DFT results

- VCrNi8 (space group P4/m), -2.4% biaxial strain in the (001) plane: GGA-PBEsol average volume per atom 10.3 Å³ per atom
- rhombohedral Ir3Te8: r²SCAN near-Fermi-level density of states (DOS, window half-width ≈ 0.4 eV) 0.319 states/eV per atom, Hill-averaged shear modulus GH 55.50 GPa, Hill-averaged Young's modulus 133.5 GPa, elastic modulus C11 140.3 GPa, elastic modulus C12 38.65 GPa, elastic modulus C13 43.60 GPa
- Cs2NiF5 (space group P4/mmm): GGA-PBEsol Hill-averaged shear modulus GH 14.48 GPa, Hill-averaged Young's modulus 36.54 GPa, largest normal-mode wavenumber at the simulation cell's Brillouin-zone center 573.0 1/cm, maximum local spin moment 0.591 Bohr magnetons, ν_VRH 0.261, polycrystalline P-wave velocity 3.239 km/s
- Ga2Al2As3Bi (space group Fmm2): HSE06 calculated Eg 1.07 eV
- VAgBeO4 (space group I-4): GGA-PBEsol (remark: doubtful) hole effective mass (harmonic mean over directions) 2.330 m₀
- MnY2Mg3 (space group P4/mmm): LDA magnetic moment 0.59 μB per atom
- ZnGaInO4 (space group R3m), +2% uniaxial strain along [0001], other dimensions held: LDA calculated Eg (direct) 1.114 eV [lab value: unstrained ZnGaInO4 (R-3m): band gap = 3.5 eV (single crystal)]
- LiNb3O8 (space group C2/c): HISS average volume per atom 11.3 Å³ per atom [lab value: LiNb3O8 (P21/c): volume = 11.40 Å³/atom (diffraction)]
- SnTa2 (space group I4/mmm): optB88-vdW (remark: without LO-TO splitting) highest Γ-point phonon frequency 189 1/cm
- Pb4CdSe5 (space group I4/m): BLYP calculated Eg (direct) 1.120 eV
- Ir2Ti2La (space group Fmmm): optPBE-vdW calculated Eg 0.00 eV
- Au3Mo (space group R-3m): EAM (force field) Hill-averaged shear modulus GH 29.17 GPa, Hill-averaged Young's modulus 82.21 GPa, elastic modulus C11 206.0 GPa, elastic modulus C12 130.6 GPa, elastic modulus C13 118.4 GPa, elastic modulus C33 213.3 GPa
- YCaAgF6 (space group P3): r²SCAN effective mass of electrons 0.69 m₀
- In4GaPd (space group P4/mmm): rSCAN (remark: doubtful) near-Fermi-level density of states (DOS, window half-width ≈ 0.2 eV) 0.297 states/eV per atom
- ordered In0.5Al0.5N (space group R-3m), at 7.5 GPa: GGA-PBEsol calculated Eg 2.17 eV [lab value: In0.5Al0.5N (alloy, wurtzite, P63mc): optical gap = 2.56 eV (film, sputtered on sapphire, degenerate n-type 10^20-10^21 cm-3, Burstein-Moss shifted)]
- AlCu (space group Pm-3m), +0.8% biaxial strain in the (001) plane: r²SCAN (remark: doubtful: the k-mesh, or the interpolation on it, may be too coarse) strain energy -1.196 meV per atom, mean in-plane stress (negative in compression) -2.189 GPa
- WO3 (space group P-421m): GGA-PBEsol lattice parameter a 7.575 Å, unit-cell parameter c 3.875 Å, density 6.925 g/cc [lab value: WO3 (P21/c): density = 7.3 g/cm³]
- Cu3AgRu2 (space group Amm2): GGA-PBEsol K0 198 GPa
- Ga2Ni2LaMg (space group P-3m1): HSE06 near-Fermi-level density of states (DOS, window half-width ≈ 0.2 eV) 0.453 states/eV per atom
- HfSe3 (space group P21/m): r2SCAN+D3(BJ) lattice parameter a 5.398 Å, lattice parameter b 3.724 Å, unit-cell parameter c 9.456 Å, density 7.320 g/cc, ⟨dNN⟩ 2.531 Å, β (conventional cell) 97.57 deg [lab value: a = 5.379 Å (295 K, powder X-ray diffraction, on the paper's own axes)]
- Zn3Cd2MgS6 (space group Pmm2): r²SCAN density 4.029 g/cc, ⟨dNN⟩ 2.396 Å, lattice parameter a 3.936 Å, lattice parameter b 3.939 Å, unit-cell parameter c 16.95 Å, mean bond length between the S site and its 4 nearest neighbours 2.425 Å
- In4AlAs5 (space group I-4m2): LDA lowest q = 0 optical phonon frequency ν_opt (minus sign if imaginary) 44.42 1/cm
- Ge3Te4 (space group R-3m): rVV10 (remark: doubtful) near-Fermi-level density of states (DOS, window half-width ≈ 0.2 eV) 0.662 states/eV per atom
- GaAlLi2Se4 (space group I-4): GGA-PBEsol K0 39 GPa
- BiZnRbF6 (space group P312): r²SCAN (remark: without LO-TO splitting) highest Γ-point phonon frequency 434 1/cm
- GeSiCSn (space group P3m1): GGA-PBEsol lowest q = 0 optical phonon frequency ν_opt (minus sign if imaginary) 74.79 1/cm
- ordered In0.5Al0.5P (space group P-4m2), +1% biaxial strain in the (110) plane: BEEF-vdW strain energy 1.502 meV per atom, mean in-plane stress (negative in compression) 1.013 GPa
- AlFe2Zr2 (space group Immm): GGA-PBEsol formation energy per atom -0.37 eV atom⁻¹
- LuBr2Cl (space group P1), on the lattice of InBr2Cl: GAM calculated Eg (direct) 4.312 eV
- CsKP2O4 (space group C2): r2SCAN+D3(BJ) (remark: doubtful: it includes the strain energy of another functional's geometry) formation energy per atom -1.83 eV atom⁻¹
- GaAlTa8Ge2 (space group P422): r²SCAN near-Fermi-level density of states (DOS, window half-width ≈ 0.4 eV) 0.544 states/eV per atom
- CoB (space group Pnma), -1.5% biaxial strain in the (010) plane: GGA-PBEsol near-Fermi-level density of states (DOS, window half-width ≈ 0.2 eV) 0.173 states/eV per atom, strain energy 5.696 meV per atom, mean in-plane stress (negative in compression) -8.338 GPa